Computed values

- Zr2V2C3Si (space group Imm2): r2SCAN meta-GGA mean density of states in a window of roughly ±0.2 eV centred on E_F 0.433 states/eV per atom
- Hf3IrAl3Si2 (space group P-62m): SCAN+rVV10 atomic volume 16 Å³/atom
- HfZrSnS6 (space group Cm): evGW0@PBEsol calculated energy gap 1.6 eV
- ordered Cd0.25Hg0.75Se (space group I-42m): PET-OMat-S (machine-learned potential) atomic volume 31 Å³/atom
- Hf2RhAu3 (space group P4mm): TM atomic volume 17 Å³/atom
- ordered Cd0.25Mg0.75Te (space group Pmm2): HSE06 hybrid DFT average electron effective mass 0.17 m_e
- AlGe3C3N (space group Pm): HSE06 hybrid DFT atomic volume 12 Å³/atom
- TaCu3 (space group Pm-3m): HSE12 atomic volume 14 Å³/atom
- CaMgIn (space group I4/mmm): r2SCAN meta-GGA ρλ along the c-axis 25.08 10⁻¹⁶ Ω m²
- RbMgCsF4 (space group I4mm): r2SCAN+D3(BJ) lowest Γ-point phonon frequency excluding acoustic modes (imaginary reported as negative) 74.36 cm-1, ⟨ε_∞⟩ 2.210, static refractive index n(0) averaged over directions 1.487, birefringence n_∥ − n_⊥ relative to the optic axis -0.010
- Ni3In2Ge (space group P6/mmm), with the lattice vectors of Ni3In2Sn: HSE06 hybrid DFT lowest Γ-point phonon frequency excluding acoustic modes (imaginary reported as negative) 12.55 cm-1
- GaAl3N2P2 (space group Pm), +1.5% [001] uniaxial strain: DFT (PBEsol) atomic volume 15 Å³/atom
- CoPd2Al3 (space group P4/mmm): HISS (remark: doubtful: it relaxed to a cell whose proportions differ from the given one's by over 8%) net spin moment 0.3 μB per atom
- Y3InO (space group Pm-3m): optB86b-vdW E_f -1.6 eV atom⁻¹
- Te2SeSO8 (space group Cm), +3% biaxial strain parallel to (010): DFT (PBEsol) atomic volume 16 Å³/atom
- LiScC (space group F-43m): TASK average electron effective mass 0.85 m_e
- PbTiO3 (space group P21/m), -1.5% biaxial strain parallel to (100): r2SCAN meta-GGA atomic volume 15 Å³/atom [measured: unstrained PbTiO3 (P4mm): volume 12.63 Å³/atom (diffraction)]
- Ti2V3Mn (space group R-3m): HSE06 hybrid DFT atomic volume 14 Å³/atom
- MgTiCu4 (space group Cmmm), with the lattice vectors of MgTiAu4: r2SCAN meta-GGA mean distance to the closest neighbouring atom 2.761 Å, Cu-site bond length averaged over the 10 nearest neighbours 2.835 Å
- WAg2Cu (space group I4/mmm): r2SCAN+SOC atomic volume 15 Å³/atom
- InP (space group P63/mmc), pressurized to 2 GPa: HSE12s (remark: without LO-TO splitting) highest-frequency Γ mode without LO–TO splitting 281 cm-1 [measured: InP (zinc blende, F-43m) at ambient pressure: highest zone-centre phonon 302 cm⁻¹ (confocal micro-Raman)]
- SnTiGe2Te2 (space group P4mm), -1.2% [001] uniaxial strain: HSE06 hybrid DFT (remark: without LO-TO splitting) highest-frequency Γ mode without LO–TO splitting 232 cm-1
- CdGa2SnAs4 (space group I-42m): rev-vdW-DF2 G_Hill 27.64 GPa, isotropic Young's modulus in the Voigt–Reuss–Hill (VRH) scheme 70.65 GPa, elastic stiffness c11 77.24 GPa, elastic stiffness c12 40.66 GPa, elastic stiffness c13 40.44 GPa, elastic stiffness c33 80.33 GPa
- Hf2GeS4Se2 (space group Cm), on the lattice of Hf2ZrS4Se2: r2SCAN+D3(BJ) mean distance to the closest neighbouring atom 2.414 Å, Ge-site bond length averaged over the 6 nearest neighbours 2.551 Å
- PbCd3S2Te2 (space group P3m1): DFT (PBEsol) calculated direct gap E_g,dir 0.313 eV
- Sc2Ag3 (space group I4/mmm): r2SCAN meta-GGA atomic volume 19 Å³/atom
- GaGeIO6 (space group P312): SevenNet-l3i5 (machine-learned potential) lowest Γ-point phonon frequency excluding acoustic modes (imaginary reported as negative) -91.54 cm-1
- MgGeSe2 (space group R-3m): r2SCAN meta-GGA lowest Γ-point phonon frequency excluding acoustic modes (imaginary reported as negative) 33.02 cm-1
- LiY2AuO2Te2 (space group P-4m2), uniaxial [100] strain of +2.4%, laterally clamped: evGW0@r2SCAN calculated energy gap 1.5 eV
- KNbCl6 (space group R-3), pressurized to 8 GPa: r2SCAN meta-GGA static dielectric constant ε_0 9
- CuSn (space group P21/m): DFT-LDA E_f 0.0 eV atom⁻¹
- Ag2Bi2O2SSe (space group P4mm): r2SCAN+D3(BJ) atomic volume 18 Å³/atom